DFT results

| crystal | symmetry | system | measured | functional | calculated band gap [eV] |
|---|---|---|---|---|---|
| SSeZr | P3m1, trigonal | - | SSeZr (alloy, P-3m1): band gap 1.32 eV (optical absorption) | HSE06+D3 | 1.05 |
| NaLi4Sb | P-3m1 | no spin | - | r2SCAN | 0.00 |
| BGaO₄Sn | Pnma, orthorhombic | - | - | HSE06 | 3.86 |
| In₉KNi₂ | P6/mmm, hexagonal | - | - | PBEsol | 0.00 |
| AgCs₂CuI₄ | P-4m2, tetragonal | - | - | r2SCAN+rVV10 | 2.36 |
| F₃Mo₂O₆Rb₃ | Cm, monoclinic | - | - | r2SCAN | 3.59 |
| bismuth orthoarsenate (BiAsO₄) | I4₁/a, tetragonal | - | - | HSE06 | 4.41 |
| LiRhBeGe | F-43m | - | - | r2SCAN | 0.00 |